Computed values

DFT (r2SCAN) predicts that Ba2PtCuSb2 (P-6m2, No. 187) has a minimum optical phonon frequency ω_min at the Γ point (imaginary modes negative) of 42.42 1/cm. PET-OMat-S (machine-learned potential) gives MgZn4S3Te2 (R3m) a minimum optical phonon frequency ω_min at the Γ point (imaginary modes negative) of 25.97 1/cm. MACE-MPA-0 (machine-learned potential) gives ZnCu2O3 (Cmmm, No. 65) a minimum optical phonon frequency ω_min at the Γ point (imaginary modes negative) of -248.8 1/cm. PBEsol+DMFT predicts that Mn2Fe3Pt2Pd (Pmm2, No. 25) (remark: not the ground state) has a calculated bandgap energy of 0.00 eV. MACE-MPA-0 (machine-learned potential) gives CaWO4 (I41/a, No. 88) (under uniaxial strain of +3% in the [001] direction) a cell volume per atom of 13.9 Å3/atom. As measured, unstrained CaWO4 (I41/a) has a volume of 13.04 Å³/atom (298 K, diffraction). hybrid DFT (HSE06) predicts that Sr2Bi2O7 (C2/m, No. 12) has a cell volume per atom of 19.4 Å3/atom. DFT (r2SCAN) predicts that ordered BaIn2.5Al1.5 (P-4m2, No. 115) (pressure: 1.5 GPa) (remark: doubtful) has a N(E) within ~0.2 eV of E_F of 0.248 states/eV per atom. SOGGA gives MgRh4ZnGa2 (I-4m2, No. 119) a N(E) within ~0.4 eV of E_F of 0.326 states/eV per atom. rVV10 predicts that C10H12Cl2CuN4O2 (P-1, No. 2) has a ΔE_f of -0.25 eV per atom. DFT (r2SCAN) predicts that Mo5Ge3 (I4/mcm) (+0.75% shear strain between [100] and [001]) has a calculated bandgap energy of 0.00 eV. In the lab, unstrained Mo5Ge3 (I4/mcm) shows a band gap of 0 eV (metallic, no gap). DFT (r2SCAN) predicts that KNa2P (R3m, No. 160) has a cell volume per atom of 30.2 Å3/atom. r2SCAN+D3(BJ) gives C10H20MgO12 (P-1, No. 2) (pressure: 1 GPa) (remark: without LO-TO splitting) a maximum zone-center phonon frequency (no LO-TO splitting) of 3618 1/cm.